Simulation summary

According to LDA, hexagonal CGeHfZr (P-6m2) has a density of states within about 0.4 eV of the Fermi level of 0.369 states/eV per atom.
At the r2SCANh level, neutral antisite P on the Ga sublattice (site 1 of 4) in rhombohedral As<sub>5</sub>Ga<sub>6</sub>P (R3) (24-atom cell) shows a computed widest gap near the Fermi level of 0.439 eV and a computed gap between filled and empty levels of 0.364 eV.
According to PET-OMat-S (machine-learned potential), cubic NiRhTa<sub>6</sub> (Pm-3) has a volume of 16.8 Å³ per atom.
At the AM05 level, tetragonal BrClP<sub>2</sub>Zn<sub>4</sub> (I-4) shows a hole mass (harmonic mean over directions) of 0.809 m_e, a shear modulus (Hill average) of 17.34 GPa, a Young's modulus (Hill average) of 46.18 GPa, a highest zone-centre vibration of the computed cell of 404.5 cm⁻¹, a Poisson's ratio (Hill average) of 0.332 and a longitudinal speed of sound in a polycrystal of 4.155 km/s.
According to PBEsol, tetragonal CoNi<sub>2</sub>Pt<sub>12</sub> (I4/m) has a net magnetic moment of 0.38 μB per atom.
According to PBEsol, Mg2MnBr6 (P-31m) has a largest spin moment on one atom of 4.350 μB.
According to LDA, a slab cut parallel to the (101) plane of Ge<sub>2</sub>W (about 12 Å thick) has a density of states within about 0.2 eV of the Fermi level of 0.407 states/eV per atom.
At the rVV10 level, a 2D form of triclinic InSe<sub>3</sub> (P1) (1 layer) shows a formation energy of -0.14 eV per atom.
Experiment gives Co2FeSi (Fm-3m) a = 5.64 Å (L2_1 Heusler, powder X-ray diffraction). At the PBEsol level, L21 Co<sub>2</sub>FeSi shows a lattice constant a of 5.566 Å.
According to HISS, the neutral Zn vacancy (site 2 of 3) in orthorhombic Ca<sub>6</sub>SnZn<sub>5</sub> (Immm) (24-atom cell) has a density of states within about 0.4 eV of the Fermi level of 0.423 states/eV per atom.
According to PBEsol, the (100) surface of DyCu2Si2 (#139) (3.9 Å thick film) has a surface energy of 1.71 J/m².
According to PBEsol, tetragonal Hf<sub>4</sub>NiSi (P4/mcc) has a bulk modulus of 144 GPa.
As measured, Ga0.75Al0.25N (alloy, P63mc) has a band gap of 3.95 eV (film, 106 nm, 300 K, spectroscopic ellipsometry). At the PBEsol level, rhombohedral ordered Ga<sub>0.75</sub>Al<sub>0.25</sub>N (R3m) shows a computed smallest direct gap of 2.105 eV.
According to LDA (VWN), a (001) film of ZrIn2 (about 14 Å thick, with Al for the outermost In) has a density of states within about 0.2 eV of the Fermi level of 0.416 states/eV per atom.
At the N12-SX level, the (110) surface of β-GeN<sub>2</sub>Sr<sub>2</sub> (9.7 Å film) shows an ionization potential of 2.75 eV.
At the r2SCAN level, a Cl-on-S substitution (next to 3 In and 1 Rh) in orthorhombic In<sub>2</sub>RhS<sub>4</sub> (Imma) (1 in 16) shows a density of states within about 0.4 eV of the Fermi level of 0.229 states/eV per atom.